Calculated properties

According to r2SCAN meta-GGA, CaF2-type PtAl2 has a resistivity at 300 K of 6.9 μΩ cm.
At the r2SCAN meta-GGA level, SnB3 (R-3m) shows an energy of formation of 0.56 eV per atom.
At the TASK level, 2H-LiNbS2 (pressurized to 12 GPa) shows a mean electron mass of 0.50 electron masses.
Experiment gives LiC (Immm) a = 3.656, b = 4.834, c = 5.442 Å (single crystal, powder X-ray diffraction, on the paper's own axes) and a density of 1.31 g/cm³ (orthorhombic, X-ray). According to DFT (PBEsol), LiC (Immm) has a lattice constant a of 3.572 Å, a lattice constant b of 4.806 Å, a lattice constant c of 5.303 Å, a density of 1.383 g/cm³, a mean distance to the nearest neighbour of 1.718 Å and a shortest distance from C to its first shell of neighbours of 1.259 Å.
According to optB88-vdW, fcc Ir (Fm-3m) (pressurized to 2.5 GPa) has a density of states within about 0.2 eV of the Fermi level of 0.947 states/eV per atom and a mean Fermi velocity of 7.716 10⁵ m/s.
According to rev-vdW-DF2, YP (Fm-3m) (constrained to the LaP lattice) has a density of states within about 0.2 eV of the Fermi level of 0.073 states/eV per atom.
When TiC (Fm-3m) is measured, the volume is 10.13 Å³/atom (diffraction). According to DFT (PBEsol), cubic TiC has a volume of 9.9 Å³ per atom.
At the DFT (PBEsol) level, SrCa (P4/mmm) (remark: doubtful: the average over energy may be far from the value at the Fermi level itself, and can even change the other way) shows a density of states within about 0.4 eV of the Fermi level of 1.239 states/eV per atom.
At the DFT (PBEsol) level, Nb2MoRu (P4/mmm) shows a volume of 15.9 Å³ per atom.
According to PET-OMat-S (machine-learned potential), TaMoN2 (P-6m2) (remark: without LO-TO splitting) has a top optical phonon of 603 cm⁻¹.
According to r2SCAN meta-GGA, TiMo3 (Cmmm) has a density of states within about 0.2 eV of the Fermi level of 0.838 states/eV per atom, a mean Fermi velocity of 4.632 10⁵ m/s, a shear modulus (Hill average) of 96.43 GPa, a Young's modulus (Hill average) of 253.1 GPa, a Drude plasma energy (mean over directions) of 6.567 eV and a resistivity times mean free path, ρλ (mean over directions) of 7.132 10⁻¹⁶ Ω m².
According to PBE+D3, zinc-blende BP has a hole mass (harmonic mean over directions) of 0.286 m_e.
According to r2SCAN meta-GGA, cristobalite-type BPO4 has a mean electron mass of 0.56 electron masses.
Experiment gives PdCu (Pm-3m) a volume of 13.34 Å³/atom (diffraction). According to PET-OMAD-S (machine-learned potential), B2 PdCu (Pm-3m) has a volume of 13.0 Å³ per atom.
At the DFT (PBE) level, LaZn5 (P6/mmm) shows a density of states within about 0.2 eV of the Fermi level of 0.396 states/eV per atom.
At the r2SCAN meta-GGA level, SrMoSe4 (I41/a) shows a density of 4.597 g/cm³, a mean distance to the nearest neighbour of 2.468 Å, a lattice constant a of 6.614 Å, a lattice constant c of 16.50 Å and a mean distance from the Se site to its first shell of neighbours of 2.319 Å.